When BaHgSe2 [Pmc21] is calculated with DFT-HSE06, the a-axis length is 4.401 Å, the cell parameter along the b axis is 15.06 Å and the unit-cell parameter c is 7.690 Å. In experiments on it, a = 4.358, b = 14.881, c = 7.59 Å (153 K, diffraction, on the paper's own axes).
We ran DFT-r2SCAN on Ta incorporated on the Hf sublattice in Hf2NbMo3 [R-3m] (site fraction 1/8) and found that its a-axis length is 5.336 Å, its unit-cell parameter c is 13.30 Å, its average distance from the dopant site to its 16 nearest neighbors is 3.170 Å and its ΔV_atom/V_atom is -0.674 %.
We ran DFT-r2SCAN on O incorporated on the C sublattice (site 4 of 5) in Ta5TiC5Si [Cm] (20% O doping) and found that its a-axis length is 10.45 Å, its cell parameter along the b axis is 3.083 Å, its unit-cell parameter c is 10.15 Å, its average distance from the dopant site to its 5 nearest neighbors is 2.301 Å and its ΔV_atom/V_atom is -3.273 %.
We ran DFT-r2SCAN on Ti3ZnO [Cmcm] and found that its a-axis length is 3.077 Å, its cell parameter along the b axis is 10.46 Å and its unit-cell parameter c is 8.320 Å.
We ran DFT-r2SCAN on Y4Al4O11 [Pm] and found that its a-axis length is 5.176 Å, its cell parameter along the b axis is 7.346 Å and its unit-cell parameter c is 5.322 Å.
When WSi7C8 [Pm] is calculated with DFT-r2SCAN, the a-axis length is 5.423 Å, the cell parameter along the b axis is 3.068 Å and the unit-cell parameter c is 10.31 Å.
When Ni incorporated on the Pt sublattice (4-fold site) in Y2Pt3ZnGa4 [C222] (site fraction 1/9) is calculated with DFT-r2SCAN, the a-axis length is 6.021 Å, the cell parameter along the b axis is 5.774 Å, the unit-cell parameter c is 10.44 Å, the average distance from the dopant site to its 4 nearest neighbors is 2.410 Å and the ΔV_atom/V_atom is -1.014 %.
We ran DFT-r2SCAN on BaPd2PSb [Fmmm] and found that its a-axis length is 6.477 Å, its cell parameter along the b axis is 6.480 Å and its unit-cell parameter c is 21.19 Å.
When YHfNi [P4/nmm] is calculated with DFT-r2SCAN, the a-axis length is 4.494 Å, the unit-cell parameter c is 6.385 Å, the D_calc is 8.398 g cm⁻³, the mean nearest-neighbor separation is 2.612 Å and the shortest interatomic distance is 2.570 Å.
We ran DFT-r2SCAN on AgTl2CrCl6 [C2/m] and found that its a-axis length is 12.20 Å, its cell parameter along the b axis is 7.032 Å and its unit-cell parameter c is 7.214 Å.
We ran DFT-r2SCAN on PtNi3Si5 [P3m1] and found that its a-axis length is 3.745 Å and its unit-cell parameter c is 9.890 Å.
When substitutional Sb in body-centered cubic V (site fraction 1/32) is calculated with DFT-r2SCAN, the a-axis length is 2.999 Å, the average distance from the dopant site to its 8 nearest neighbors is 2.723 Å and the ΔV_atom/V_atom is 1.645 %.
We ran DFT-r2SCAN on Sr incorporated on the Rb sublattice in Rb2LiInF6 [Fm-3m] (site fraction 1/8) and found that its a-axis length is 8.383 Å, its average distance from the dopant site to its 12 nearest neighbors is 2.786 Å and its ΔV_atom/V_atom is 0.074 %.
We ran DFT-r2SCAN on N incorporated on the O sublattice (next to 1 Fe and 1 Ti) in SrBiFeTiO6 [R3] (site fraction 1/24) (remark: not the ground state) and found that its a-axis length is 5.562 Å, its unit-cell parameter c is 13.73 Å, its average distance from the dopant site to its 2 nearest neighbors is 1.860 Å and its ΔV_atom/V_atom is -0.557 %.
When Pt incorporated on the Al sublattice (site 1 of 3) in Al4CO4 [Cmc21] (site fraction 1/24) is calculated with DFT-PBEsol, the a-axis length is 5.755 Å, the cell parameter along the b axis is 8.683 Å, the unit-cell parameter c is 9.145 Å, the average distance from the dopant site to its 4 nearest neighbors is 2.136 Å and the ΔV_atom/V_atom is 1.718 %.
When N incorporated on the P sublattice in In3Al3PAs5 [P1] (site fraction 1/4) is calculated with DFT-r2SCAN, the a-axis length is 4.114 Å, the cell parameter along the b axis is 8.181 Å, the unit-cell parameter c is 9.197 Å, the average distance from the dopant site to its 4 nearest neighbors is 2.141 Å and the ΔV_atom/V_atom is -2.302 %.
When N incorporated on the O sublattice (next to 3 Bi) in MgBi4O8 [P-1] (site fraction 1/16) is calculated with DFT-r2SCAN, the a-axis length is 6.263 Å, the cell parameter along the b axis is 6.325 Å, the unit-cell parameter c is 6.390 Å, the average distance from the dopant site to its 3 nearest neighbors is 2.189 Å and the ΔV_atom/V_atom is -0.677 %.
When S incorporated on the O sublattice (site 1 of 4) in CaZn7O8 [P3m1] (6.25% S doping) is calculated with DFT-HSE06, the a-axis length is 6.760 Å, the unit-cell parameter c is 5.279 Å, the average distance from the dopant site to its 4 nearest neighbors is 2.342 Å and the ΔV_atom/V_atom is 3.440 %.
We ran DFT-PBEsol on YbCr2Si2 [I4/mmm] and found that its a-axis length is 3.715 Å, its unit-cell parameter c is 10.83 Å, its D_calc is 7.407 g cm⁻³, its mean nearest-neighbor separation is 2.487 Å and its shortest interatomic distance is 2.386 Å.
We ran DFT-HSE06 on P incorporated on the O sublattice (site 4 of 10) in BaTa6O16 [Amm2] (site fraction 1/32) and found that its a-axis length is 3.866 Å, its cell parameter along the b axis is 10.63 Å, its unit-cell parameter c is 15.17 Å, its average distance from the dopant site to its 2 nearest neighbors is 2.356 Å and its ΔV_atom/V_atom is 3.676 %.
When Hf6C3N2O [P-1] is calculated with DFT-r2SCAN, the a-axis length is 3.238 Å, the cell parameter along the b axis is 6.503 Å and the unit-cell parameter c is 7.268 Å.
When A15 V3Al is calculated with DFT-r2SCAN, the a-axis length is 4.786 Å. Measurements on it find a = 4.83 Å (X-ray powder diffraction).
When Al incorporated on the Sc sublattice (6-fold site) in Sc7Cl12 [R-3] (site fraction 1/14) is calculated with DFT-r2SCAN, the a-axis length is 12.97 Å, the unit-cell parameter c is 8.781 Å, the average distance from the dopant site to its 6 nearest neighbors is 2.333 Å and the ΔV_atom/V_atom is 0.788 %.
When Cr incorporated on the Ga sublattice in cubic GaN (3.7% Cr doping) is calculated with DFT-r2SCAN, the a-axis length is 4.501 Å, the average distance from the dopant site to its 4 nearest neighbors is 1.954 Å and the ΔV_atom/V_atom is 0.199 %.